First-principles data

GGA-PBEsol predicts that PtCo7Ge7Si in Cm (-3% biaxial strain in the (010) plane) has a longest distance from Co to its first shell of neighbours of 3.098 Å and a strain normal to the (010) plane of 5.470 %.

GGA-PBE gives double perovskite Cs2AgSbCl6 in Fm-3m (-2% uniaxial strain along [001]) an energy relative to the unstrained cell of 0.995 meV/atom and a uniaxial stress, positive in tension of -0.518 GPa.

r²SCAN+rVV10 predicts that hexagonal ordered W$_{0.5}$Mo$_{0.5}$SSe in P$\bar{6}$m2 (-3% equibiaxial strain in (0001)) has a volume of 18.4 Å³ per atom.

rSCAN predicts that hexagonal AgSi$_{3}$ in P$\bar{6}$m2 (remark: doubtful) has a density of states within about 0.2 eV of the Fermi level of 0.358 states/eV per atom and a mean Fermi velocity of 10.18 10⁵ m/s.

GGA-PBE predicts that tetragonal AgO in P4$_{2}$/mmc (-1.6% equibiaxial strain in (001)) has a density of states within about 0.2 eV of the Fermi level of 0.462 states/eV per atom, a mean Fermi velocity of 3.435 10⁵ m/s, an energy relative to the unstrained cell of 2.570 meV/atom and a mean in-plane stress, positive in tension of -1.583 GPa.

GGA-PBE predicts that a sheet of TaVS2Se2 (on the lattice of TaNbS2Se2) has a calculated band gap of 0.00 eV.

GGA-PBE predicts that BeO in P42/mnm has a formation energy of -2.73 eV per atom. Experiment gives BeO (wurtzite, P63mc) a formation enthalpy of -609.6 kJ/mol (298 K).

GGA-PBE gives TiW2NbC4 in Pmm2 (at 10 GPa) a density of states within about 0.2 eV of the Fermi level of 0.604 states/eV per atom.

PW91 gives BaSrMo2O6 in P4/mmm a calculated band gap of 0.00 eV.

GGA-PBE predicts that PdAgCuSb in P3m1 (remark: doubtful) has a mean Fermi velocity of 7.284 10⁵ m/s.

PW91 predicts that tetragonal MgCu$_{2}$ in I4/mmm (uniaxially strained by -3% along [100]) has a calculated band gap of 0.00 eV. In the lab, unstrained MgCu2 (Fd-3m) shows a band gap of 0 eV (metallic, no gap).

PET-OMat-S (machine-learned potential) predicts that ZnSnN2 in Pm has a formation energy of 0.03 eV per atom.

GLLB-SC predicts that elpasolite Cs$_{2}$AgBiCl$_{6}$ (ε$_{biax}$ = -3.6% in the (111) plane, all other strains zero) has an electron effective mass of 0.38 electron masses.

GGA-PBE gives a 2D form of ordered SnS$_{0.5}$Se$_{1.5}$ an electron affinity of 5.30 eV.

PET-OMAD-S (machine-learned potential) predicts that cotunnite-type CaH2 in Pnma (+6.75% shear strain between [001] and [100]) has an energy relative to the unstrained cell of 5.720 meV/atom and a shear stress of 2.402 GPa.

SevenNet-0 (machine-learned potential) gives cubic NaI in Fm$\bar{3}$m (under 1 GPa) a volume of 32.5 Å³ per atom. When NaI (Fm-3m) at ambient pressure is measured, the volume is 33.90 Å³/atom (diffraction).

DFT-LDA predicts that a sheet of MoS2 (+1.2% biaxial strain in its plane) has an electron effective mass of 0.41 electron masses.

GGA-PBE gives rhombohedral LiY$_{3}$Pd$_{2}$Cd$_{2}$ in R$\bar{3}$m a formation energy of -0.30 eV per atom.

rigid-ion Morse (force field) gives tetragonal Ba$_{2}$SnTiO$_{6}$ in P4/mmm (ε$_{biax}$ = +4.5% in the (001) plane, all other strains zero) a lowest optical phonon at the zone centre (negative if imaginary) of 81.22 cm⁻¹.

GGA-PBE gives L11 CoPt a magnetic moment of 1.05 μB per atom. Experimentally, CoPt (tetragonal, P4/mmm) has a saturation moment per atom of 1.18 μB (low temperature).

GGA-PBEsol gives monoclinic FePt$_{2}$Ni in P2/m (in the unit cell of FeCo$_{2}$Ni) a magnetic moment of 0.86 μB per atom.

r²SCAN+rVV10 gives SnGeSeTe in Pmc21 (-1% biaxial strain in the (100) plane) a hole mass (harmonic mean over directions) of 0.282 m_e, an energy relative to the unstrained cell of 0.993 meV/atom and a mean in-plane stress, positive in tension of -0.489 GPa.

revPBE predicts that orthorhombic Ta$_{2}$O$_{5}$ in Pmmn has a calculated band gap of 2.12 eV. In experiments on Ta2O5 (phase not stated), the band gap is 3.9 eV.

GGA-PBEsol gives hexagonal Ni$_{4}$Bi$_{3}$Sb in P$\bar{6}$m2 (in the unit cell of Pd$_{4}$Bi$_{3}$Sb) a mean distance to the nearest neighbour of 2.741 Å and a mean distance from the Ni site to its 8 nearest neighbours of 2.814 Å.

GGA-PBE gives tetragonal Mg$_{2}$FeIr$_{5}$B$_{2}$ in P4/mbm a lattice constant a of 9.418 Å and a lattice constant c of 2.943 Å.

GGA-PBEsol gives monoclinic Ti$_{3}$VO$_{8}$ in Cm a magnetic moment of 0.08 μB per atom.

PBE0@PBE gives Li2BaTa2O7 in I4/mmm (+0.75% uniaxial strain along [110]) a calculated smallest direct gap of 5.021 eV.

GFN1-xTB (tight binding) predicts that a sheet of W2MoS6 (+4.8% uniaxial strain along a shortest lattice vector) has a calculated smallest direct gap of 1.593 eV.

GGA-PBE gives cubic ScSn$_{2}$ in Fd$\bar{3}$m a density of states within about 0.2 eV of the Fermi level of 1.238 states/eV per atom.

rVV10 predicts that WTe2 in R3m has a volume of 26.8 Å³ per atom.

GLLB-SC gives Cd2ZnBr6 in P-3m1 an electron effective mass of 0.31 electron masses.

HSE06@PBE gives InGa2AlO6 in R3 (+1.2% biaxial strain in the (0001) plane) a calculated band gap of 4.12 eV.